DFT results

[rev-vdW-DF2] marcasite-type RuAs2 (Pnnm): ΔE_f = -0.4 eV atom⁻¹
[r2SCANh] Sn3CdCs2Se8 (#19): ΔE_f = -0.8 eV atom⁻¹
[revPBE+D3] KTiO(AsO4) (Pna21): ΔE_f = -2.1 eV atom⁻¹
[BLYP] AlV2C MAX phase: ΔE_f = -0.5 eV atom⁻¹; vs measured: formation enthalpy = -188.3 kJ/mol (298 K, from measured equilibrium temperature)
[DFT (PBEsol)] scheelite-type WPbO4: ΔE_f = -1.9 eV atom⁻¹; vs measured: formation enthalpy = -1121 kJ/mol (tetragonal)
[r2SCAN+rVV10, corrected for spin-orbit coupling] rock-salt YSb (Fm-3m): ΔE_f = -1.4 eV atom⁻¹; vs measured: formation enthalpy = -249.3 kJ/mol (powder, high-temperature direct synthesis calorimetry)
[RPBE] Au2Tm (#139): ΔE_f = -0.9 eV atom⁻¹
[DFT-LDA] CsCl-type LaAg (Pm-3m): ΔE_f = -0.2 eV atom⁻¹
[SCAN] rock-salt TiC (#225): ΔE_f = -1.0 eV atom⁻¹; vs measured: formation enthalpy = -184.1 kJ/mol (298.15 K, oxygen bomb calorimetry)
[rVV10] Hg3Cs2S4 (#72): ΔE_f = -0.6 eV atom⁻¹
[r2SCAN meta-GGA] Os2Sc (#194): ΔE_f = -0.4 eV atom⁻¹
[r2SCAN+rVV10] Ag2KPS4 (#121): ΔE_f = -0.6 eV atom⁻¹